formula  symmetry  experiment  theory  remark  magnetic moment [μB/atom]
orthorhombic BiGaS₃  No. 54  -  r2SCAN+rVV10  -  0.0
Sr8Bi3SbTe2  C2  -  r2SCAN+rVV10  -  0.0
HgSe  P-3m1  -  r2SCAN+rVV10  -  0.0
cubic Co₂TaSi  No. 225  -  r²SCAN  -  0.7
monoclinic Cu₂MoO₅  No. 12  -  HSE06  -  0.0
hexagonal Sc₅Si₃  No. 193  -  r²SCAN  -  0.0
monoclinic In₂(NH₂)S₂F  No. 12  -  HSE06+D3  -  0.0
tetragonal LaPdGa₆  No. 123  -  r²SCAN  -  0.0
orthorhombic BeHfTe₃  No. 36  -  HSE06+D3  -  0.0
rhombohedral Mn₂Co₂NiRhSn₂  No. 160  -  r²SCAN  -  1.4
triclinic KZn₇Pd₇TaF₄₈  No. 1  -  r2SCAN0  -  0.0
orthorhombic Zn₂Al  No. 51  -  r²SCAN  -  0.0
Cu16Hg8ThSi7Te32  P-42m  -  HSEsol  -  0.0
monoclinic Sc₂AlN  No. 15  -  r²SCAN  -  0.0
monoclinic LaWSbO₆  No. 14  -  r²SCAN  -  0.0
rhombohedral Ti₁₀Hg₇N₆  No. 160  -  GGA-PBEsol  -  0.0
scheelite-type lead(II) molybdate  -  -  HSE06  -  0.0
monoclinic TaVO₅  No. 13  -  r2SCAN+U+rVV10  -  0.0
hexagonal Fe₆BAs₂  No. 189  -  r²SCAN  the magnetic order is undecided  1.6
cubic TlTaO₃  No. 221  -  r2SCAN+rVV10  -  0.0
rhombohedral lithium antimonate  No. 148  -  r2SCAN+rVV10  -  0.0
LiTcO4  F-43m  -  HSEsol  -  0.0
tetragonal Hf₈N₅  No. 115  -  r²SCAN  -  0.0
monoclinic SnSiSeS  No. 11  -  r2SCAN+rVV10  -  0.0
BaCu2O4  P4/mbm  -  r2SCAN+U  -  0.0
corundum-type Mg₄Nb₂O₉  -  -  r2SCAN+rVV10  -  0.0
orthorhombic BaAg₅Al₇  No. 44  -  r²SCAN  -  0.0
monoclinic Sr₃Co₂O₆  No. 12  Sr3Co2O6 (R-3c): saturation moment per atom 0.4091 μB (powder, in a saturating field, SQUID magnetometry)  r2SCAN+U  -  0.0
millerite-type nickel(II) selenide  -  -  r²SCAN  the magnetic order is undecided  0.0
tetragonal NaMn₅Ir₄As  No. 129  -  r²SCAN  -  0.0
tetragonal Pr₂MgO₄  No. 139  -  r²SCAN  4f moments left out  0.0
monoclinic potassium disilicate  No. 14  -  r²SCAN  -  0.0